{"formula": "CdZn3Se4", "sg": "No. 160", "case": "+1.2% biaxial strain in the (11-20) plane", "xc": "GW (G₀W₀@r²SCAN)", "calculated band gap [eV]": 1.86, "expt.": "CdZn3Se4 (alloy, F-43m): band gap = 2.46 eV (film, 15 K, photoluminescence)"}
{"formula": "AgCuHgGeSe4", "sg": "No. 82", "case": "-0.5% biaxial strain in the (100) plane", "xc": "DFT (LDA)", "volume [Å³/atom]": 24.1}
{"formula": "GaAl2As3", "sg": "No. 119", "xc": "vdW-DF2", "calculated smallest direct gap [eV]": 0.500}
{"formula": "YLiSSe", "sg": "Cmm2", "xc": "evGW0@PBEsol", "calculated smallest direct gap [eV]": 3.360}